Co3 Ni2 Si10 (C2/m), +2.4% biaxial strain parallel to (001), zero out-of-plane strain | GFN1-xTB (tight binding) | energy relative to the unstrained cell 13.64 meV/atom | mean in-plane stress, positive in tension 5.965 GPa
α-tantalum hemicarbide, (0001) in-plane biaxial strain of +1.2% | PBEsol (remark: without LO-TO splitting) | highest zone-center phonon frequency 650 cm⁻¹
C1 N1 Zr3 (R$\bar{3}$), uniaxially strained by +1.6% along [0001] | LDA | theoretical band gap 0.00 eV
Bi2RuFeO6 (C2/m), at 3 GPa | HSE06 | largest spin moment on one atom 4.211 μB
Cu1 In1 (P3m1) | PBEsol | formation energy 0.22 eV per atom
2H-silicon carbide, (0001) in-plane biaxial strain of -0.75% | rSCAN | theoretical smallest direct gap 4.588 eV [expt.: unstrained SiC (3C, F-43m): smallest direct gap 6.0 eV (298 K)]
Mo2 S3 Se1 (P3m1) | GLLB-SC (remark: doubtful) | mean electron effective mass 0.58 electron masses
Al7 As6 P1 (R3) | r²SCAN+D3(BJ) | volume 22.2 Å³ per atom
N5 Nb2 Ta2 Zr1 (I4/mmm) | PET-OMAD-S (machine-learned potential) | formation energy -1.31 eV per atom
Ag9 In2 Sb1 (P2/m) | MACE-MPA-0 (machine-learned potential) | volume 19.4 Å³ per atom
YAl4N5 (I4/m) | r²SCAN+rVV10 | mean electron effective mass 0.41 electron masses
Hf1 O8 Ta2 Zr1 (P$\bar{4}$m2) | PBE | density 9.520 g/cm³ | mean distance to the nearest neighbour 2.064 Å | lattice constant a 3.592 Å | lattice constant c 10.27 Å | mean distance from the Ta site to its 4 nearest neighbours 2.050 Å
NiAs-type molybdenum mononitride (P6$_3$/mmc) | PBEsol | lattice constant a 2.828 Å | lattice constant c 5.636 Å | density 9.355 g/cm³ | mean distance to the nearest neighbour 2.157 Å | shortest distance from Mo to its first shell of neighbours 2.157 Å | longest distance from Mo to its first shell of neighbours 2.157 Å [expt.: MoN (hexagonal): density 9.18 g/cm³ (theoretical density)]
SiO2 (P6222), +1.5% biaxial strain in the (10-10) plane | PBE | theoretical smallest direct gap 5.561 eV [expt.: unstrained SiO2 (P42/mnm): optical gap 8.75 eV (single crystal, 290 K, optical absorption threshold)]
Ge4 Ni3 Pd1 (Pm), uniaxially strained by -1% along [100] | SevenNet-0 (machine-learned potential) | energy relative to the unstrained cell 0.232 meV/atom | uniaxial stress, positive in tension -0.526 GPa
Sc3LaB (Pm-3m), on the lattice of Sc3LaN | LDA | lowest optical phonon at the zone centre (negative if imaginary) 21.37 cm⁻¹